First-principles data

Crystal, Symmetry, Case, Functional, Remark, Result, expt.
Cu4OSe, P-43m, "Br substituting for Se, 1 in 4", revPBE+D3(BJ), doubtful: it includes the strain energy of another functional's geometry, substitution energy 1.50 eV, -
TaTiO4, Cmmm, "(010) surface, 6.8 Å film", PBE, doubtful, density of states within about 0.2 eV of the Fermi energy 0.328 states/eV per atom; spin polarization ratio near the Fermi energy 71.18 %, -
VSiC2, R3m, "(11-20) surface, 9.2 Å film", PET-OMat-S (machine-learned potential), -, specific surface energy 2.10 J/m^2, -
hexagonal cadmium(II) telluride, -, -, HSE06@PBE, -, calculated bandgap 1.48 eV, "CdTe (P63mc): band gap = 1.47 eV (film, UV-Vis absorption)"
Ti₂NbCN₂, Immm, -, PBE, -, ΔE_f -1.35 eV atom⁻¹, -
silicon(IV) oxide, Cc, "(010) surface plane, 4.4 Å thin film", LDA, doubtful: it includes the strain energy of another functional's geometry, specific surface energy 0.65 J/m^2, SiO2 (amorphous): mean surface energy = 0.27 J/m² (surface enthalpy)
ordered In₀.₅Ga₀.₅P, P3m1, -, r2SCAN+D3(BJ), -, calculated maximum gap around the Fermi energy 1.026 eV; calculated energy of the lowest unoccupied state relative to the highest occupied state 1.026 eV, "In0.5Ga0.5P (alloy, F-43m): band gap = 1.9 eV (295 K)"
Ca₆N₂SbAs, Fm3̄m, -, PBE, -, mean atomic volume 22.4 A^3/atom, -